DFT results

## La23FeAl72 in P-6m2
DFT-r2SCAN results
remark: the magnetic order is undecided
largest local moment: 3.35 μB
magnetization: 0.02 T
modulus of the electron spin polarization P(EF): 7 %

## Y10Tl3Sb3 in P-62m, #189
r2SCAN+rVV10 results
remark: the magnetic order is undecided
largest local moment: 0.12 μB
magnetization: 0.04 T
modulus of the electron spin polarization P(EF): 11 %
energy change from FM to the most stable non-FM ordering: 0.0 meV per magnetic atom

## LaGdO2 in I41/amd, #141
DFT-r2SCAN results
largest local moment: 6.94 μB
magnetization: 0.00 T
modulus of the electron spin polarization P(EF): 0.00 %
energy change from FM to the most stable non-FM ordering: -30 meV per magnetic atom

## BaScO3 in Pm-3m
r2SCAN+rVV10 results
largest local moment: 0.34 μB
magnetization: 0.16 T
modulus of the electron spin polarization P(EF): 100 %
energy change from FM to the most stable non-FM ordering: 24 meV per magnetic atom

## FeIr5 in C2/m, #12
DFT-r2SCAN results
largest local moment: 3.17 μB
magnetization: 0.00 T
modulus of the electron spin polarization P(EF): 0.00 %
energy change from FM to the most stable non-FM ordering: -61 meV per magnetic atom

## perovskite HoVO3
DFT-HSE06 results
remark: 4f moments left out; the magnetic order is undecided
largest local moment: 1.51 μB
measured: ordered moment 6.9 μB (single crystal, for Ho, 6 K, single-crystal neutron diffraction)

## Pr2GaTe in Cmcm, #63
DFT-r2SCAN results
remark: 4f moments left out; the magnetic order is undecided
largest local moment: 0.08 μB
magnetization: 0.03 T
modulus of the electron spin polarization P(EF): 4 %
energy change from FM to the most stable non-FM ordering: 3 meV per magnetic atom

## Sr7Al12ReO24Se2 in Cm, #8
DFT-r2SCAN results
largest local moment: 1.54 μB
magnetization: 0.04 T

## SrMn23F48 in P1, #1
r2SCAN+U results
largest local moment: 4.26 μB
magnetization: 0.06 T
energy change from FM to the most stable non-FM ordering: -17 meV per magnetic atom

## ScVSi in Immm, #71
r2SCAN+rVV10 results
largest local moment: 1.24 μB
magnetization: 0.08 T
modulus of the electron spin polarization P(EF): 39 %
energy change from FM to the most stable non-FM ordering: -39 meV per magnetic atom

## FeO in C2/c, #15
r2SCAN+U+rVV10 results
largest local moment: 3.39 μB
magnetization: 0.00 T
energy change from FM to the most stable non-FM ordering: -52 meV per magnetic atom
measured: FeO (Fm-3m): ordered moment 4.03 μB (for Fe, for the composition Fe₀.₉₉O, at 8 K, by neutron diffraction, on a powder)

## LaWO4 in P2/c
r2SCAN+U results
largest local moment: 0.37 μB
magnetization: 0.00 T
energy change from FM to the most stable non-FM ordering: -9 meV per magnetic atom